Computed values

Sr₂Zn₅Si₃ in No. 99, (112) surface
functional: r²SCAN
surface energy γ: 0.9 J/m^2

In10Si2O19 in Pm
functional: r²SCAN
ε∞ (r2SCAN): 3.66

CaHfN₂ in No. 166
functional: G₀W₀@r2SCAN (with r2SCAN's spin-orbit coupling added)
calculated lowest direct G₀W₀ quasiparticle gap including SOC: 2.36 eV
calculated direct QP gap minus fundamental QP gap (G_0W_0, SOC included): 0.78 eV

Ag₂CuPS₄ in No. 31
functional: r²SCAN
average volume per atom: 20 Å³/atom

Zr₂MoSi₂ in No. 127
functional: r²SCAN
ρ_calc: 6.49 g/cm3
energy relative to competing phases: 8 meV per atom
cohesive energy Ec: 6.11 eV per atom
density of states at the Fermi level: 0.31 per eV per atom

YCu₃AgBe in No. 160
functional: r²SCAN
G-modulus: 57 GPa
tensile modulus: 148 GPa

Ga₄SnO₈ in No. 12, Gaᵢ
functional: a hydrogen-like model (on r2SCAN's band mass)
remark: a hydrogen-like estimate
position of the defect's donor level below E_CBM: 0.04 eV

ZnAl2GeN4 in Pmn21
functional: an optimally tuned hybrid (PBE-based)
short-range HFX fraction αSR (tuned): 25.1 %
spatial spread of the Wannier orbital on which the hybrid functional is tuned: 1.59 Å²

AcGaO₃ in No. 221
functional: G₀W₀@r2SCAN
smallest direct quasiparticle gap from G0W0 on top of r2SCAN: 5.54 eV
minimum direct gap minus fundamental gap from G0W0 on top of r2SCAN: 0.11 eV

BaLaSi2 in Cmcm
functional: r²SCAN
average volume per atom: 30 Å³/atom

Ni₇AlS₁₆ in No. 148
functional: r²SCAN
calculated E_gap: 0.0 eV

SrIr₄In₂Ge₄ in No. 121
functional: r²SCAN
calculated E_gap: 0.2 eV
lab value: band gap 0.25 eV (optical)

Y₂C in No. 166
functional: LDA
ρ_calc: 4.85 g/cm3
energy relative to competing phases: -56 meV per atom
density of states at the Fermi level: 1.05 per eV per atom

Cd₂OSe in No. 122, Cuᵢ
functional: the study of a defect (r2SCAN, against HSE06's band edges)
formation energy of the defect with the Fermi level at mid-gap, under growth conditions that favour it: 0.21 eV
ΔEf of the interstitial (EF at mid-gap, μ of the pure element): 0.21 eV

Ti₄FeZn in No. 123
functional: r²SCAN
average volume per atom: 15 Å³/atom

Cu₂Ag in No. 139, (001) surface
functional: RPBE
surface energy γ: 0.6 J/m^2